Simulation summary

Within r2SCAN+U, monoclinic MnV2O6 is found to have a modulus of rigidity of 47 GPa and a Young's modulus of elasticity of 117 GPa.
Within DFT-r2SCAN, monoclinic CoSb2 (P21/c) is found to have an average volume per atom of 20.1 Å³/atom.
Nd5AsS4 (I4/m) was studied in DFT-r2SCAN, where its heat of formation equals -2.22 eV per atom.
IrSiTe (Pbca) was studied in a fit to the RPA's screening (on r2SCAN's bands), where its reciprocal screening length equals 1.37 Å⁻¹.
Within DFT-HSE06, FeTeSe (P213) is found to have a computed band gap of 0.29 eV.
Within r2SCAN+rVV10, the (001) surface of CaTl2Bi (P4/mmm) is found to have a surface energy σ of 0.46 J/m².
TiGe (Pnma) was studied in DFT-r2SCAN, where its bulk modulus K equals 136 GPa.
Within r2SCAN+rVV10, PtSnTe (Pca21) is found to have a computed smallest direct band-gap energy Eg,dir of 0.24 eV.
LaNbO3(TeO3) (P-1) was studied in DFT-r2SCAN, where its modulus of rigidity equals 42 GPa and its Young's modulus of elasticity equals 110 GPa.
Ti3ON (R3c) was studied in DFT (LDA), where its average volume per atom equals 10.6 Å³/atom.
Within DFT-r2SCAN, Mg2FeIr5B2 (P4/mbm) is found to have a heat of formation of -0.50 eV per atom.
Y2Ru2O7 (Fd-3m) was studied in a search for hops corrected in HSE06 (with a learned potential, which alone relaxed some or all structures), where its HSE06 migration energy for three-dimensional vacancy-mediated O diffusion equals 0.68 eV.
Within DFT-r2SCAN, the (201) face of YZr3N4 (Cmmm) is found to have a vacuum work function of 1.83 eV.
Sr3Ir2O7 (P2/c) was studied in r2SCAN+rVV10, where its bulk modulus K equals 160 GPa. When Sr3Ir2O7 (I4/mmm) is measured, the bulk modulus is 157 GPa (298 K, synchrotron powder XRD in diamond anvil cell).
Within r2SCAN+rVV10, RbLuZnS3 (Cmcm) is found to have an average volume per atom of 24.4 Å³/atom.
Within DFT-r2SCAN, La27MgIr17 (P1) (remark: the magnetic order is undecided) is found to have a net magnetic moment μ of 0.03 μB/atom.